{"formula": "trigonal ordered Mg0.5Zn0.5O", "sg": "P3m1", "xc": "rigid-ion Morse (force field)", "remark": "without LO-TO splitting", "highest phonon wavenumber at q = 0 (without LO–TO splitting) [1/cm]": 637}
{"formula": "orthorhombic CaLi4B2O6", "sg": "Pnnm", "xc": "PBEsol+D3(BJ)", "calculated E_gap [eV]": 4.66}
{"formula": "trigonal MoYSe3", "sg": "P3m1", "xc": "r2SCAN meta-GGA", "calculated E_gap [eV]": 0.00}
{"formula": "platinum diselenide (PtSe2)", "case": "atomically thin sheet, under an in-plane biaxial strain of -1%", "xc": "SevenNet-0 (machine-learned potential)", "E_strain [meV/atom]": 0.748, "mean in-plane stress (σxx + σyy)/2 (negative in compression) [N/m]": -0.294}
{"formula": "GeSSe", "case": "sheet, +1.2% uniaxial strain in its plane, at right angles to a shortest lattice vector", "xc": "GGA-PBE", "E_strain [meV/atom]": 1.081, "uniaxial stress (tension positive) [N/m]": 0.825}
{"formula": "trigonal K2As2SnS6", "sg": "P-3", "case": "under uniaxial strain of +0.75% in the [11-20] direction", "xc": "GGA-PBEsol", "E_strain [meV/atom]": 0.199, "axial stress under uniaxial loading (tensile positive) [GPa]": 0.407}
{"formula": "zinc blende gallium nitride", "xc": "PW91", "static dielectric constant": 11.0, "observed": "static permittivity 9.4 (zincblende, 300 K)"}
{"formula": "tetragonal AlNb", "sg": "I4_1/amd", "xc": "SevenNet-l3i5 (machine-learned potential)", "average volume per atom [Å³/atom]": 17.0}
{"formula": "monoclinic In3B5N8", "sg": "C2", "xc": "PET-OMat-S (machine-learned potential)", "remark": "without LO-TO splitting", "highest phonon wavenumber at q = 0 (without LO–TO splitting) [1/cm]": 1219}
{"formula": "tetragonal BiNaF2Br2", "sg": "P4mm", "xc": "GGA-PBE", "remark": "without LO-TO splitting", "highest phonon wavenumber at q = 0 (without LO–TO splitting) [1/cm]": 282}
{"formula": "orthorhombic MoReTa2S8", "sg": "Pmm2", "xc": "PBE+D3(BJ)", "formation energy [eV atom⁻¹]": -0.94}
{"formula": "orthorhombic Hf2SrSnO6", "sg": "Pmm2", "xc": "GGA-PBE", "G_Hill [GPa]": 57.35, "Young's modulus (Voigt–Reuss–Hill average) [GPa]": 149.5, "polycrystalline Poisson's ratio ν (Hill average)": 0.303, "speed of sound (longitudinal, polycrystalline) [km s⁻¹]": 5.184, "polycrystalline shear wave velocity [km s⁻¹]": 2.756}
{"formula": "CdHgTe2", "sg": "P3m1", "case": "at 2 GPa", "xc": "DFT-LDA", "cell parameter a [Å]": 4.487, "lattice parameter c [Å]": 7.367, "theoretical density [g cm⁻³]": 7.346, "average distance from each atom to its closest neighbor [Å]": 2.750, "min. Hg–1NN distance [Å]": 2.756, "d_max from Hg to its first coordination shell [Å]": 2.761}
{"formula": "B2 TiCu", "sg": "Pm-3m", "case": "started as CsCl type", "xc": "EAM (force field)", "total-energy difference E − E_P3m1 [meV/atom]": -193.9}
{"formula": "monoclinic ordered WSe1.25Te0.75", "sg": "Cm", "xc": "PBE+D3(BJ)", "remark": "doubtful", "average electron effective mass [mₑ]": 0.43}
{"formula": "cubic FeRbF3", "sg": "Pm-3m", "xc": "GGA-PBEsol", "remark": "not the ground state", "formation energy [eV atom⁻¹]": -2.26}
{"formula": "ringwoodite (magnesium orthosilicate)", "xc": "vdW-DF-C09", "average volume per atom [Å³/atom]": 9.5, "observed": "volume 9.36 Å³/atom (diffraction)"}
{"formula": "monoclinic ordered Ge0.75Si0.25O2", "sg": "P2", "case": "under uniaxial strain of +4.5% in the [100] direction", "xc": "GGA-PBE", "remark": "without LO-TO splitting", "highest phonon wavenumber at q = 0 (without LO–TO splitting) [1/cm]": 757}
{"formula": "GeSc2Se2Te2", "sg": "I-4m2", "case": "-1.6% biaxial strain in the (001) plane", "xc": "GGA-PBEsol", "perpendicular strain ε⊥ along the (001) normal [%]": 0.330}
{"formula": "rhombohedral BiMn3Li2O8", "sg": "R-3m", "xc": "PBE+U", "average volume per atom [Å³/atom]": 12.0}
{"formula": "orthorhombic CuAu", "sg": "Amm2", "xc": "GGA-PBEsol", "average volume per atom [Å³/atom]": 15.3, "observed": "CuAu (P4/mmm): volume 14.39 Å³/atom (diffraction)"}
{"formula": "trigonal HfSSe", "sg": "P3m1", "case": "+1% (0001) biaxial strain", "xc": "GGA-PBE", "calculated E_gap [eV]": 0.70}
{"formula": "InS", "sg": "P63/mmc", "xc": "GW (G0W0@PBE)", "calculated E_gap [eV]": 1.48, "observed": "InS (orthorhombic, Pnnm): band gap 1.9 eV"}
{"formula": "cubic perovskite cesium lead triiodide", "case": "at a pressure of 1 GPa", "xc": "PET-OMAD-S+D3(BJ) (machine-learned potential)", "remark": "without LO-TO splitting", "highest phonon wavenumber at q = 0 (without LO–TO splitting) [1/cm]": 118}
{"formula": "orthorhombic CdTi2Si", "sg": "Pmmm", "xc": "PET-OMAD-S (machine-learned potential)", "average volume per atom [Å³/atom]": 16.0}
{"formula": "monoclinic AlInO3", "sg": "Cm", "xc": "SCAN", "formation energy [eV atom⁻¹]": -2.46}
{"formula": "cubic Ru4NbTi", "sg": "F-43m", "xc": "MACE-MPA-0 (machine-learned potential)", "G_Hill [GPa]": 46.26, "Young's modulus (Voigt–Reuss–Hill average) [GPa]": 130.1, "second-order elastic constant C11 [GPa]": 268.2, "second-order elastic constant C12 [GPa]": 211.2, "second-order elastic constant C44 [GPa]": 63.95}
{"formula": "monoclinic Rh3Fe3AsP2", "sg": "Pm", "xc": "GGA-PBE", "mean first-shell distance at the Rh site [Å]": 2.707}
{"formula": "orthorhombic Fe5GeSi2", "sg": "Pbam", "xc": "GGA-PBE", "cell parameter a [Å]": 4.877, "unit-cell parameter b [Å]": 9.518, "lattice parameter c [Å]": 3.865}
{"formula": "Ge2SeTe", "sg": "R-3m", "xc": "GGA-PBEsol", "remark": "doubtful: the gap is so narrow that the bands may be crossed or inverted", "calculated E_gap [eV]": 0.11}
{"formula": "CsCl-type PdMg", "sg": "Pm-3m", "xc": "GGA-PBEsol", "remark": "without LO-TO splitting", "highest phonon wavenumber at q = 0 (without LO–TO splitting) [1/cm]": 247}
{"formula": "hexagonal VPbS3", "sg": "P6_3/mmc", "xc": "HSE06 hybrid DFT", "highest spin moment of any atom [μB]": 1.447}